{"compound": "Co2CuInTe4", "space_group": "I-42m, no. 121", "method": "HSE06 hybrid DFT", "calculated band gap [eV]": 1.98}
{"compound": "IrLa6Lu3", "space_group": "P63/mmc, no. 194", "method": "r2SCAN meta-GGA", "calculated band gap [eV]": 0.00}
{"compound": "P8PdTi", "space_group": "P-31c, no. 163", "method": "r2SCAN meta-GGA", "calculated band gap [eV]": 0.00}
{"compound": "BaSeO3", "space_group": "Fm-3m", "method": "HSE06 hybrid DFT", "calculated band gap [eV]": 5.30}
{"compound": "double perovskite CrFeLa2O6", "space_group": "R-3, no. 148", "method": "r2SCAN+U", "calculated band gap [eV]": 2.03}
{"compound": "RbSbTe2", "space_group": "R-3m, no. 166", "method": "HSE06 hybrid DFT", "calculated band gap [eV]": 1.14}
{"compound": "Ba2FeNdO5", "space_group": "P21/m, no. 11", "method": "r2SCAN+U", "remark": "4f levels left out", "calculated band gap [eV]": 3.15}
{"compound": "CdGeLi2Se4", "space_group": "I-4, no. 82", "observed": "CdGeLi2Se4 (Pna21): band gap 2.5 eV (powder, diffuse reflectance)", "method": "DD-r2SCANH with spin-orbit coupling", "calculated band gap [eV]": 3.33}
{"compound": "AlBrO", "space_group": "Pca21, no. 29", "method": "HSE06+D3", "calculated band gap [eV]": 4.46}
{"compound": "As2CaMn2", "space_group": "I4/mmm, no. 139", "method": "r2SCAN+rVV10", "calculated band gap [eV]": 0.24}
{"compound": "F7Pb2Y", "space_group": "P1, no. 1", "method": "r2SCANh", "calculated band gap [eV]": 5.72}
{"compound": "Cl6Cs2Th", "space_group": "P-3m1, no. 164", "method": "DD-r2SCANH with spin-orbit coupling", "calculated band gap [eV]": 8.13}
{"compound": "Mn7O8", "space_group": "I4/mmm, no. 139", "method": "PBE+U", "calculated band gap [eV]": 0.00}
{"compound": "Cl4NaORe", "space_group": "P1, no. 1", "method": "r2SCAN+rVV10", "calculated band gap [eV]": 0.16}
{"compound": "Br2FW", "space_group": "Cmcm, no. 63", "method": "r2SCAN+U+rVV10", "calculated band gap [eV]": 3.50}
{"compound": "BiNa5S4", "space_group": "Immm, no. 71", "method": "HSE06 hybrid DFT", "calculated band gap [eV]": 2.28}
{"compound": "ordered Hf0.5Zr0.5", "space_group": "Pmmm, no. 47", "method": "r2SCAN meta-GGA", "calculated band gap [eV]": 0.00}
{"compound": "BeLiN5Si3", "space_group": "P21, no. 4", "method": "GGA-PBE", "calculated band gap [eV]": 4.89}
{"compound": "HNaS", "space_group": "P213, no. 198", "method": "r2SCAN meta-GGA", "calculated band gap [eV]": 3.71}
{"compound": "Cs2O5Sb2", "space_group": "P4/nmm, no. 129", "method": "HSE06 hybrid DFT", "calculated band gap [eV]": 3.52}
{"compound": "O6Pd3Rb", "space_group": "Cm, no. 8", "method": "HSE06+D3", "calculated band gap [eV]": 2.00}
{"compound": "Cu5NaS3", "space_group": "P6322, no. 182", "observed": "optical gap 0.49 eV (hydrothermally synthesised, diffuse reflectance)", "method": "GGA-PBE", "calculated band gap [eV]": 0.00}
{"compound": "Cd2O7P2", "space_group": "P-31m, no. 162", "method": "HSE06 hybrid DFT", "calculated band gap [eV]": 4.57}
{"compound": "O9Ti7", "space_group": "C2/m, no. 12", "method": "r2SCAN+U", "calculated band gap [eV]": 0.00}
{"compound": "O6SiThTi", "space_group": "Cm, no. 8", "method": "HSE06 hybrid DFT", "calculated band gap [eV]": 4.78}
{"compound": "S3SeTe2W3", "space_group": "Cm, no. 8", "method": "HSE06 hybrid DFT", "calculated band gap [eV]": 1.16}
{"compound": "H5Rb2Rh", "space_group": "P42nm, no. 102", "method": "r2SCAN meta-GGA", "calculated band gap [eV]": 2.44}
{"compound": "C2MgO4", "space_group": "P21/c, no. 14", "method": "GW (G₀W₀@r2SCAN)", "calculated band gap [eV]": 7.08}
{"compound": "AlCuMg3S5", "space_group": "P3m1, no. 156", "method": "HSE06 hybrid DFT", "calculated band gap [eV]": 1.15}
{"compound": "AlLuO3", "space_group": "Imma, no. 74", "method": "DD-r2SCANH with spin-orbit coupling", "calculated band gap [eV]": 7.50}
{"compound": "Co4Ni", "space_group": "P4/mmm, no. 123", "method": "r2SCAN meta-GGA", "calculated band gap [eV]": 0.00}
{"compound": "DyIS", "space_group": "P21/c, no. 14", "method": "r2SCAN meta-GGA", "remark": "4f levels left out", "calculated band gap [eV]": 2.60}